DFT results

At the DFT-HSE06 level, orthorhombic Li3VSe2Te2 (#35) (with the lattice vectors of Li3NbSe2Te2) shows a frequency of the lowest Γ-point optical mode (negative values denote imaginary frequencies) of 38.84 cm^-1.
According to DFT-PBEsol, cubic WGe (#198) (uniaxial strain ε = -3% along [111]) has a D(E) averaged from about 0.2 eV below to about 0.2 eV above E_F of 0.611 states/eV per atom, an energy relative to the unstrained structure of 14.46 meV per atom and a uniaxial stress (tension positive) of -10.12 GPa.
According to DFT-r2SCAN, MgZn2SSe2 (Imm2) has an average high-frequency dielectric constant of 5.337 and a long-wavelength index of refraction (isotropic average) of 2.310.
At the DFT-PBEsol level, hexagonal Ta2Ga (#194) shows a D(E) averaged from about 0.2 eV below to about 0.2 eV above E_F of 0.723 states/eV per atom, a Hill-averaged shear modulus G_H of 53.67 GPa, a Young's modulus (Voigt–Reuss–Hill average) of 147.4 GPa, a second-order elastic constant C11 of 274.3 GPa, a second-order elastic constant C12 of 203.4 GPa and a second-order elastic constant C13 of 98.11 GPa.
According to HSE03, tetragonal ZrVSn (#139) has a cell volume per atom of 19.3 Å^3/atom.
Experimentally, PdTe2 (P-3m1) has a = 4.028 Å (Cd(OH)2 (C6) type) and a density of 8.33 g/cm³ (Cd(OH)2 (C6) type, single crystal, pycnometry). According to DFT-r2SCAN, trigonal palladium ditelluride (#164) has a unit-cell parameter a of 4.074 Å, a lattice constant c of 5.220 Å, a ρ_calc of 8.002 g/cc, a ⟨d_NN⟩ of 2.720 Å and an average distance from Te to its 3 nearest neighbors of 2.720 Å.
At the r2SCAN+D3(BJ)-ATM+SOC level, trigonal K2ThSb2 (#164) shows an E_form of -0.75 eV per atom.
According to DFT-r2SCAN, orthorhombic Cs2Ag2SiC3 (#25) has a ⟨d_NN⟩ for Si of 1.651 Å.
At the SevenNet-l3i5 (machine-learned potential) level, orthorhombic ordered Si0.5Sn0.5 (#69) ((010) plane strained biaxially by -0.8%) shows a cell volume per atom of 28.6 Å^3/atom.
According to DFT-HSE06, monoclinic MgCd2ZnS4 (#6) has an average distance from S to its 4 nearest neighbors of 2.476 Å.
According to PET-OMat-S (machine-learned potential), hexagonal LaIr3Rh2 (#191) has a second-order elastic constant C44 of 71.84 GPa, an isotropic Poisson ratio (VRH) of 0.339, a longitudinal sound speed in the polycrystalline material of 4.494 km s⁻¹, an isotropic aggregate V_S of 2.220 km s⁻¹ and a Debye temperature from elastic constants of 283.9 K.
At the DFT-PBEsol level, monoclinic Cs2CaZn2Se3S (#8) (with the lattice vectors of Cs2SrZn2Se3S) shows a frequency of the lowest Γ-point optical mode (negative values denote imaginary frequencies) of 42.19 cm^-1.
According to rVV10, PtSBr2 (P21/m) (+2% biaxial strain in the (100) plane) has a frequency of the lowest Γ-point optical mode (negative values denote imaginary frequencies) of 37.64 cm^-1.
At the DFT-HSE06 level, Ca2La2AlGa3Si4 (Cm) shows a calculated VBM–CBM gap of 0.00 eV.
According to DFT-r2SCAN, orthorhombic BaAg2As4 (#70) has a frequency of the lowest Γ-point optical mode (negative values denote imaginary frequencies) of 17.26 cm^-1.
In experiments on unstrained KCoO2 (P4/nmm), the volume is 14.36 Å³/atom (diffraction). At the DFT-PBEsol level, KCoO2 (P4/nmm) (-2% biaxial strain in the (001) plane) (remark: not the ground state) shows a cell volume per atom of 13.9 Å^3/atom.
According to DFT-r2SCAN, TiCr2Mn (F-43m) (remark: without LO-TO splitting) has a maximum zone-center phonon frequency (no LO-TO splitting) of 330 cm^-1.
According to MACE-MPA-0 (machine-learned potential), In7N2P4As (R3m) (remark: without LO-TO splitting) has a maximum zone-center phonon frequency (no LO-TO splitting) of 507 cm^-1.
According to DFT-r2SCAN, TiNb2Co (Imm2) has a cell volume per atom of 15.9 Å^3/atom.
At the DFT-HSE06 level, Ca2CoNi2 (C2/m) (remark: not the ground state) shows a cell volume per atom of 19.0 Å^3/atom.
According to B3PW91, orthorhombic In5NP3As (#44) has a calculated minimum direct energy gap of 0.812 eV.
At the DFT-PBEsol level, SrLiBi (P-6m2) shows a second-order elastic constant C33 of 64.08 GPa, a second-order elastic constant C44 of 14.15 GPa, an isotropic Poisson ratio (VRH) of 0.216, a longitudinal sound speed in the polycrystalline material of 3.212 km s⁻¹, an isotropic aggregate V_S of 1.932 km s⁻¹ and a Debye temperature from elastic constants of 206.0 K.
At the DFT-PBEsol level, rhombohedral ordered AlP0.875As0.125 (#160) (remark: without LO-TO splitting) shows a maximum zone-center phonon frequency (no LO-TO splitting) of 478 cm^-1.
At the MACE-MPA-0 (machine-learned potential) level, orthorhombic Fe2Ni (#65) (remark: without LO-TO splitting) shows a maximum zone-center phonon frequency (no LO-TO splitting) of 226 cm^-1.